First-principles data

With PET-OMAD-S (machine-learned potential), we obtain for InBi (indium monobismuthide) (I4/m) a formation energy of 0.01 eV per atom. Calculations on Pb₄SnSe₂Te₃ (C2/m) with hybrid DFT (HSE06) (remark: doubtful: it includes the strain energy of another functional's geometry) yield a formation energy of -0.47 eV per atom. With SevenNet-0 (machine-learned potential), we obtain for Cu₃TaNbO₈ (P1) (remark: not the ground state) a formation energy of -1.68 eV per atom. Calculations on Cs₂TlMnCl₆ (Fm-3m) with r²SCAN+rVV10 (remark: doubtful: it includes the strain energy of another functional's geometry) yield a formation energy of -1.83 eV per atom. Calculations on BaTiO3 (C2221) with DFT (r2SCAN) yield a formation energy of -3.41 eV per atom. Experimentally, BaTiO3 (P4mm) has a formation enthalpy of -1660 kJ/mol (298 K, Barin's thermochemical tables). With r²SCAN+rVV10, we obtain for HfSn₂S₄Se₂ (C2/m) (remark: doubtful: it includes the strain energy of another functional's geometry) a formation energy of -0.89 eV per atom. With PET-MAD-S 1.6+D3(BJ) (machine-learned potential), we obtain for an ultrathin sheet of InRhF₆ (C2/m) (1 ML) a formation energy of -2.18 eV per atom. With hybrid DFT (HSE06), we obtain for GdNi₄As₂ (P4₂/mnm) (remark: doubtful: it includes the strain energy of another functional's geometry) a formation energy of -0.66 eV per atom. Calculations on HfLi₄Hg (C2/m) with DFT-PBEsol yield a formation energy of 0.05 eV per atom. With MS-PBEl, we obtain for Ba₄ZnO (Cmcm) (remark: doubtful: it includes the strain energy of another functional's geometry) a formation energy of -0.87 eV per atom. With DFT (r2SCAN), we obtain for In3Se4 (C2/m) a formation energy of -0.62 eV per atom. With DFT (r2SCAN), we obtain for Cu2GaBSeS3 (Cc) a formation energy of -0.48 eV per atom.